First-principles data

Calculations on magnesiocoulsonite (V2MgO4) (under uniaxial strain of -0.8% in the [001] direction) with SevenNet-0 (machine-learned potential) (remark: not the ground state) yield a mean atomic volume of 11 Å^3/atom. In experiments on unstrained V2MgO4 (Fd-3m), the volume is 10.66 Å³/atom (diffraction). With DFT-HSE06, we obtain for monoclinic HgCu2SiSeTe3 in Cm (under uniaxial strain of -2.4% in the [100] direction) a theoretical lowest direct bandgap of 0.879 eV, a strain energy of 3.309 meV atom⁻¹ and a tension-positive uniaxial stress of -1.542 GPa. Calculations on Ta2NbMo3 in R-3m with DFT-PBEsol yield a B0 of 235 GPa. Calculations on monoclinic MnPtS4 in P2/m with DFT-HSE06 (remark: not the ground state) yield a highest spin moment of any atom of 3.449 Bohr magnetons. Calculations on K2Na2MgZn3P4 in Fmm2 with r²SCAN50 yield a theoretical energy band gap of 3.8 eV. With DFT-r2SCAN, we obtain for orthorhombic AlGa2InAs4 in Amm2 a theoretical energy band gap of 0.8 eV. With DFT-r2SCAN, we obtain for AlSnO3 in P-31m (remark: without LO-TO splitting) a highest-frequency Γ mode without LO–TO splitting of 769 cm^-1. Calculations on tetragonal Mg2NaCsAs2 in P4mm with DFT (LDA) (remark: doubtful) yield an εs of 14.